Simulation summary

Within PBE+U, VFeRbF6 (Imma, no. 74) is found to have a cell length a of 7.321 Å, a cell parameter along the b axis of 7.665 Å and a unit-cell parameter c of 10.66 Å.
Within PBE+D3(BJ), MoNbS4 (P-6m2, no. 187) ([11-20] axis strained uniaxially by +1.5%) is found to have a cell length a of 3.225 Å, a unit-cell parameter c of 11.93 Å, a mass density of 4.852 g/cm³, a ⟨d_NN⟩ of 2.428 Å, a d_min(Nb–first shell) of 2.445 Å and a longest Nb bond length in the first coordination shell of 2.455 Å.
L10 GaTi (P4/mmm, no. 123) was studied in DFT-PBE, where its cell length a equals 2.815 Å, its unit-cell parameter c equals 3.972 Å, its mass density equals 6.203 g/cm³, its ⟨d_NN⟩ equals 2.812 Å, its d_min(Ti–first shell) equals 2.812 Å and its longest Ti bond length in the first coordination shell equals 2.815 Å.
Ga2B2N3As (Pmm2, no. 25) was studied in PBE+D3(BJ), where its cell length a equals 2.684 Å, its cell parameter along the b axis equals 2.917 Å, its unit-cell parameter c equals 11.78 Å, its mass density equals 5.008 g/cm³ and its ⟨d_NN⟩ equals 1.764 Å.
Ni5Cu3In4 (P3m1) was studied in DFT-PBEsol, where its cell length a equals 4.240 Å, its unit-cell parameter c equals 10.57 Å, its mass density equals 9.520 g/cm³ and its ⟨d_NN⟩ equals 2.565 Å.
Mn7NaO7F (P3m1, no. 156) ([0001] axis strained uniaxially by -0.8%) was studied in DFT-PBE (remark: not the ground state), where its cell length a equals 3.464 Å, its unit-cell parameter c equals 21.67 Å, its mass density equals 3.972 g/cm³, its ⟨d_NN⟩ equals 2.078 Å, its d_min(Mn–first shell) equals 2.054 Å and its longest Mn bond length in the first coordination shell equals 2.133 Å.
ZnSiO3 (Ibam, no. 72) ([001] axis strained uniaxially by -1.2%) was studied in DFT-PBE, where its cell length a equals 9.489 Å, its cell parameter along the b axis equals 11.12 Å, its unit-cell parameter c equals 5.466 Å, its mass density equals 3.258 g/cm³, its ⟨d_NN⟩ equals 1.700 Å and its d_min(Si–first shell) equals 1.634 Å. In the lab, unstrained ZnSiO3 (ilmenite, R-3) shows a density of 5.253 g/cm³ (X-ray density, powder X-ray diffraction).
Within DFT-PBE, ZrHfGe2O8 (I-4, no. 82) ((001) plane strained biaxially by -1.5%) is found to have a cell length a of 4.838 Å, a unit-cell parameter c of 10.79 Å, a mass density of 7.140 g/cm³, a ⟨d_NN⟩ of 1.848 Å, a d_min(O–first shell) of 1.793 Å and a longest O bond length in the first coordination shell of 1.795 Å.
Ni2Co2SiGe3 (Pm, no. 6) was studied in DFT-PBEsol, where its cell length a equals 5.265 Å, its cell parameter along the b axis equals 3.271 Å, its unit-cell parameter c equals 5.842 Å, its mass density equals 7.943 g/cm³, its ⟨d_NN⟩ equals 2.298 Å and its lattice angle β of the conventional cell equals 90.10 degrees.
wurtzite MgTe (P63mc) (-1.2% biaxial strain in the (0001) plane) was studied in DFT-PBEsol, where its cell length a equals 4.507 Å, its unit-cell parameter c equals 7.496 Å, its mass density equals 3.825 g/cm³, its ⟨d_NN⟩ equals 2.774 Å, its d_min(Mg–first shell) equals 2.774 Å and its longest Mg bond length in the first coordination shell equals 2.789 Å. In the lab, unstrained MgTe (wurtzite, P63mc) shows a = 4.53, c = 7.34 Å and a density of 3.85 g/cm³.
Within DFT-PBE, VScMg2 (Pmmm, no. 47) (spin-restricted) is found to have a cell length a of 4.251 Å, a cell parameter along the b axis of 4.250 Å, a unit-cell parameter c of 4.400 Å, a mass density of 3.019 g/cm³ and a ⟨d_NN⟩ of 3.006 Å.
Within DFT-PBEsol, ordered NbAs0.25P0.75 (C2, no. 5) ((010) plane strained biaxially by +0.75%) is found to have a cell length a of 4.773 Å, a cell parameter along the b axis of 11.28 Å, a unit-cell parameter c of 4.773 Å, a mass density of 6.972 g/cm³, a ⟨d_NN⟩ of 2.531 Å and a d_min(P–first shell) of 2.513 Å.
InAg (P-6m2, no. 187) ((11-20) plane strained biaxially by -1%) was studied in DFT-PBEsol, where its cell length a equals 3.177 Å, its unit-cell parameter c equals 4.477 Å, its mass density equals 9.338 g/cm³, its ⟨d_NN⟩ equals 2.896 Å, its d_min(Ag–first shell) equals 2.896 Å and its longest Ag bond length in the first coordination shell equals 3.234 Å.
Within DFT-PBEsol, stannite-type SnZnCu2Se4 is found to have a cell length a of 5.665 Å, a unit-cell parameter c of 11.33 Å, a mass density of 5.727 g/cm³, a ⟨d_NN⟩ of 2.422 Å, a d_min(Se–first shell) of 2.387 Å and a longest Se bond length in the first coordination shell of 2.590 Å. Experiment gives SnZnCu2Se4 (I-42m) a = 5.688, c = 11.338 Å (diffraction) and a density of 5.675 g/cm³ (stannite, 300 K, X-ray).
Within DFT-PBE, CsK3Hg4Sb4 (P2/m) is found to have a cell length a of 8.512 Å, a cell parameter along the b axis of 4.913 Å, a unit-cell parameter c of 10.91 Å, a mass density of 5.605 g/cm³, a ⟨d_NN⟩ of 3.177 Å and a lattice angle β of the conventional cell of 90.22 degrees.
Within DFT-PBE, MnFeNi2 (Pmmm) (-1.2% uniaxial strain along [001]) is found to have a cell length a of 2.624 Å, a cell parameter along the b axis of 3.453 Å, a unit-cell parameter c of 5.205 Å, a mass density of 8.035 g/cm³, a ⟨d_NN⟩ of 2.523 Å and a d_min(Ni–first shell) of 2.517 Å.